Simulation summary

formula; space group; system; experimental value; functional; remark; result
Au1 Hg3 O2; Pmma; -; -; PBE+D3(BJ); -; mean atomic volume 19.0 Å^3/atom
LiNbO3 (lithium niobate); C2/c; (001) face, thickness t = 19.6 Å; bulk LiNbO3 (R3c): smallest direct gap 4.12 eV (optical absorption); PBE0@PBE; -; theoretical minimum direct band gap 5.186 eV
Cu3 Li1 O2; R-3m; neutral point defect Va_{Li}, calculated in a cell of 24 atoms; -; PBEsol; -; "theoretical widest gap in the density of states around EF 1.315 eV; theoretical HOMO-LUMO energy gap ΔEHL 0.000 eV"
Co1 Mn1 Pb1 (11-20) surface; P63/mmc; thickness t = 6.7 Å; -; PBE; -; "N(E) within ~0.2 eV of EF 1.143 states/eV per atom; electron spin polarization in an energy window around EF -49.66 %; maximum atom-resolved spin moment 3.635 Bohr magnetons"
Br1 Ge2 N1; Pmn21; -; -; rVV10; -; "Voigt–Reuss–Hill shear modulus 17.70 GPa; Young's modulus E in the Hill approximation 43.98 GPa; Voigt-Reuss-Hill Poisson ratio ν_VRH 0.242"
ε-dititanium nitride; P42/mnm; -; volume 12.37 Å³/atom (diffraction); RPBE; -; mean atomic volume 12.7 Å^3/atom
O5 Pd1 Se2; C2/c; -; a = 12.198, b = 5.55, c = 7.2 Å (193 K, X-ray diffraction, on the paper's own axes); rVV10; -; "ρ 4.828 g cm⁻³; average nearest-neighbor distance ⟨dNN⟩ 1.784 Å; unit-cell edge length a 12.21 Å; lattice parameter b 5.675 Å; c lattice constant 7.174 Å; conventional unit-cell parameter β 107.7 deg"
body-centered cubic molybdenum (001) surface; -; thickness t = 4.7 Å; Mo (bcc, Im-3m): mean surface energy 2.2 J/m²; WC; doubtful: it includes the strain energy of another functional's geometry; surface energy per unit area 3.76 J/m²
ordered Cd0.5Zn0.5Ga2O4; F-43m; neutral point defect Cd_{Ga}, calculated in a cell of 28 atoms; -; PBEsol; doubtful: the moment doesn't fit the electron count, so bands are partly filled on this k-mesh; "total spin magnetic moment of the cell 0.858 Bohr magnetons; maximum atom-resolved spin moment 0.111 Bohr magnetons"
Al1 Mo1 Ti2; Fm-3m; neutral point defect Al_{Mo}, calculated in a cell of 32 atoms; -; PBEsol; -; N(E) within ~0.4 eV of EF 0.631 states/eV per atom
Nb1 Pt2; Immm; -; -; PBEsol; doubtful: it includes the strain energy of another functional's geometry; ΔHf -0.73 eV/atom
orthorhombic germanium monosulfide; -; two-dimensional crystal, 1-layer-thick film; GeS (Pnma): band gap 1.6 eV (nanostructure, 60 layers, absorption edge); GLLB-SC; -; theoretical bandgap energy 2.91 eV